Within DFT-HSE06, triclinic GaScAl3N5 (space group P1, triclinic) is found to have a ΔEf of -1.30 eV/atom. When unstrained WN2 (R-3m) is measured, the volume is 13.18 Å³/atom (diffraction). hexagonal WN2 (space group P-6m2, hexagonal) ((10-10) plane strained biaxially by -1.2%) was studied in r²SCAN+SOC, where its volume per atom equals 9.4 Å3/atom. In experiments on CoSbS (Pbca), the band gap is 0.69 eV (polycrystal, Arrhenius slope of the intrinsic resistivity above 700 K). cubic CoSbS (space group P213, cubic) was studied in DFT-PBEsol, where its calculated smallest direct gap equals 0.716 eV. trigonal RbZnAlBr6 (space group P312, trigonal) was studied in DFT-PBEsol, where its elastic stiffness c33 equals 18.51 GPa, its elastic stiffness c44 equals 5.92 GPa, its Poisson's ratio (Hill) equals 0.310, its longitudinal acoustic velocity (polycrystalline average) equals 2.691 km s⁻¹, its polycrystalline transverse sound velocity equals 1.413 km s⁻¹ and its Debye temperature from elastic wave velocities equals 147.8 K. Within rVV10, monoclinic V2S3Se (space group Pm, monoclinic) is found to have a compression modulus of 41 GPa. monoclinic Ag2HgSnSTe3 (space group Cm, monoclinic) was studied in DFT-r2SCAN, where its compression modulus equals 40 GPa. Within optB88-vdW, L11 PtCu (space group R-3m, rhombohedral) is found to have a volume per atom of 14.2 Å3/atom. Within PBEsol+SOC, rhombohedral BiFeB2O6 (space group R-3, rhombohedral) (remark: not the ground state) is found to have a magnetic moment per atom of 0.50 μB/atom. Within MACE-MPA-0 (machine-learned potential), trigonal LiZrSe2 (space group P-3m1, trigonal) (ε_[0001] = +1.5%, uniaxial) (remark: without LO-TO splitting) is found to have a highest Γ-point phonon frequency of 290 cm^-1. Within HSEsol, monoclinic ScInW2N6 (space group Pm, monoclinic) is found to have a volume per atom of 13.8 Å3/atom. rhombohedral Al2PAs (space group R3m, rhombohedral) (in the unit cell of Ga2PAs) was studied in DFT-HSE06, where its calculated bandgap equals 2.05 eV. cubic NbCoNiAl (space group F-43m, cubic) (at p = 4.5 GPa) was studied in optB86b-vdW, where its magnetic moment per atom equals 0.18 μB/atom. Measurements on unstrained Li2O (Fm-3m) find a band gap of 8.0 eV (single crystal). Within AM05, Li2O (space group Pnma) (-0.5% uniaxial strain along [010]) is found to have a calculated bandgap of 5.78 eV. Within DFT-PBEsol, rhombohedral CaSnSe2 (space group R-3m, rhombohedral) (remark: without LO-TO splitting) is found to have a highest Γ-point phonon frequency of 204 cm^-1. trigonal CsHgInI6 (space group P312, trigonal) was studied in DFT-r2SCAN, where its D_calc equals 4.483 g/cm3, its nearest-neighbor distance averaged over all atoms equals 3.055 Å, its unit-cell parameter a equals 7.647 Å, its lattice parameter c equals 8.850 Å and its mean bond length between the I site and its 2 nearest neighbours equals 2.987 Å. Within DFT-PBEsol, trigonal Ba3OS2 (space group P-3m1, trigonal) is found to have a frequency of the lowest Γ-point optical mode (negative values denote imaginary frequencies) of 53.83 cm^-1, a ⟨ε∞⟩ of 4.984, a long-wavelength index of refraction (isotropic average) of 2.232 and a Δn (ne − no) of 0.014. In experiments on CsBr (CsCl type, Pm-3m), the band gap is 7.3 eV (mostly low-temperature values). Within DD-r²SCANH, hexagonal CsBr (space group P63/mmc, hexagonal) (relaxed from P63/mmc) is found to have a calculated bandgap of 6.95 eV. monoclinic FrAgF5 (space group C2/m, monoclinic) ((010) plane strained biaxially by +1%) was studied in HISS, where its volume per atom equals 19.6 Å3/atom. Within rev-vdW-DF2, Sn3Ge2Pb (space group I-4m2) is found to have a frequency of the lowest Γ-point optical mode (negative values denote imaginary frequencies) of 26.40 cm^-1. rhombohedral BaIr (space group R-3m, rhombohedral) (at p = 8 GPa) was studied in DFT-r2SCAN, where its volume per atom equals 25.3 Å3/atom. orthorhombic FeRhPt4 (space group Amm2, orthorhombic) (in the unit cell of FeRhNi4) was studied in DFT-HSE06, where its calculated bandgap equals 0.00 eV. tetragonal Mg2Cd3Se5 (space group I-4m2, tetragonal) (under biaxial strain of +1% in the (001) plane, other dimensions fixed) was studied in DFT-HSE06, where its calculated bandgap equals 2.18 eV. Within DFT-r2SCAN, rhombohedral Au2AgZn4 (space group R-3m, rhombohedral) is found to have a ΔEf of -0.17 eV/atom. cubic Rb2ZrBr6 (space group Fm-3m, cubic) was studied in DFT-HSE06, where its D_calc equals 3.784 g/cm3, its nearest-neighbor distance averaged over all atoms equals 2.900 Å, its unit-cell parameter a equals 10.92 Å and its mean distance between the Br site and its first-shell neighbors equals 2.626 Å.